Calculated properties

## CsCu2Cl3 in Cmcm
PET-OMat-S+D3(BJ) (machine-learned potential) results
cell volume per atom: 25.3 Å³/atom
experiment: volume = 26.35 Å³/atom (diffraction)

## GeBi3SbTe7 in P3m1
GW (G0W0 from PBE) results
calculated E_g: 0.52 eV

## tungsten ditelluride, atomically thin sheet, +1% biaxial strain in its plane
HSEsol results
calculated minimum direct energy gap: 1.516 eV

## AgCu5Sb2 in Amm2, -1% biaxial strain in the (001) plane
DFT-PBE results
density of states within about 0.2 eV of the Fermi energy: 0.251 states/eV per atom
total energy per atom referenced to zero strain: 1.006 meV atom⁻¹
average in-plane stress (tensile positive): -0.983 GPa

## InAl5N6 in P31m
DFT-PBE results
minimum optical phonon frequency ω_min at the Γ point (imaginary modes negative): 168.7 cm⁻¹
mean electronic dielectric constant ε_∞: 5.017
directionally averaged long-wavelength refractive index: 2.240
optical birefringence (extraordinary minus ordinary): 0.053

## rutile SnO2 in P42/mnm, at 4.5 GPa
HSE03 results
calculated E_g: 2.41 eV
experiment: SnO2 (P42/mnm) at ambient pressure: band gap = 3.6 eV (bulk)

## 2H-silicon carbide, +1% biaxial strain in the (0001) plane, other dimensions held
DFT-PBE results
calculated minimum direct energy gap: 3.823 eV
experiment: unstrained SiC (cubic, F-43m): smallest direct gap = 6.0 eV (300 K)

## SnNbGe2 in P-4m2
DFT-PBE results
cell volume per atom: 28.2 Å³/atom

## Mo3ReS8 in Imm2
r²SCAN+D3(BJ) results
longest Mo–X distance (X = first-shell neighbor): 2.441 angstrom

## CoPdNi2Si8 in Cm, at 6 GPa
DFT (r2SCAN) results
density of states within about 0.4 eV of the Fermi energy: 0.167 states/eV per atom

## W2Mo2Se3Te5 in P3m1
rev-vdW-DF2 results
cell volume per atom: 23.5 Å³/atom

## MoFeAs8 in P-31c
DFT-PBE results
magnetization M: 0.00 μB/atom

## LiCa2Tl in Fm-3m
MACE-MPA-0 (machine-learned potential) results
Voigt–Reuss–Hill shear modulus: 17.71 GPa
Hill Young's modulus E_H: 42.45 GPa
C11: 37.81 GPa
C12: 16.31 GPa
C44: 24.73 GPa
Voigt-Reuss-Hill Poisson ratio ν_VRH: 0.199

## delta-tungsten mononitride, -1% biaxial strain in the (11-20) plane
CHGNet 0.3.0 (machine-learned potential) results
total energy per atom referenced to zero strain: 2.234 meV atom⁻¹
average in-plane stress (tensile positive): -3.539 GPa

## sodium yttrium fluoride in R-3m
GW (G0W0 from PBE) results
calculated minimum direct energy gap: 10.57 eV

## ordered Hf0.5Ti0.5O2 in Pmn21, at 20 GPa
DFT-PBE results
cell volume per atom: 10.7 Å³/atom

## HfTi2O6 in P-3m1
DFT-PBEsol results
cell volume per atom: 9.6 Å³/atom

## rhodium
DFT (LDA) results
cell volume per atom: 13.3 Å³/atom
experiment: volume = 13.75 Å³/atom (diffraction)

## KLaSiS4 in P21/m
DFT (r2SCAN) results
calculated E_g: 3.07 eV

## silicon diselenide in Ibam, +1.5% biaxial strain in the (100) plane, other dimensions held
PBE+D3(BJ) results
total (electronic + ionic) dielectric constant: 6.7

## MoSeTe, atomically thin sheet, +3% biaxial strain in its plane
r²SCAN+rVV10 results
remark: doubtful
density of states within about 0.2 eV of the Fermi energy: 0.167 states/eV per atom

## Sb4GaVS10 in Cm
DFT-PBE results
crystallographic density D_x: 3.754 g/cm³
average nearest-neighbor distance: 2.365 angstrom
a-axis length: 6.905 angstrom
lattice parameter b: 18.11 angstrom
c lattice constant: 6.567 angstrom
conventional unit cell angle β: 90.06 °

## TiNbN2 in P4/mmm, -0.8% biaxial strain in the (001) plane
optB86b-vdW results
cell volume per atom: 10.0 Å³/atom

## Heusler YAu2In in Fm-3m
MACE-MPA-0 (machine-learned potential) results
ΔH_f: -0.71 eV atom⁻¹